DFT-r2SCAN run on MgIn2 (space group #139), uniaxially strained by +4.5% along [110] finished: computed band gap = 0.00 eV
DFT-PBEsol run on KInF3 (space group R3) finished: computed band gap = 2.86 eV
DFT-PBEsol run on As2SeO6 (space group #68) finished: computed band gap = 1.53 eV
r2SCAN+D3(BJ)-ATM run on C18Br2F10N2S2 (space group #14), at 8 GPa finished: computed band gap = 1.69 eV
DFT-HSE06 run on stannite-type Cu2HgSnS4, -2% (001) biaxial strain finished: computed band gap = 0.83 eV [expt.: unstrained Cu2HgSnS4 (I-42m): band gap 0.83 eV (powder, UV/Vis/NIR diffuse reflectance)]
EV93 run on Zn6S5Se (space group #157) finished: computed band gap = 2.74 eV
TASK run on CH3F (space group P21/c) finished: computed band gap = 9.45 eV
DFT (LDA) run on CsTlPdSe2 (space group Imm2) finished: computed band gap = 0.54 eV
HSE12s run on In2AgSb (space group #38) finished: computed band gap = 0.00 eV
optB86b-vdW run on CrTa4NbB6 (space group #10) finished: computed band gap = 0.00 eV
GAM run on Fe4Co3 (space group #139), at 16 GPa finished: computed band gap = 0.00 eV
DFT-HSE06 run on Cr2Ga (space group #140) finished: computed band gap = 0.00 eV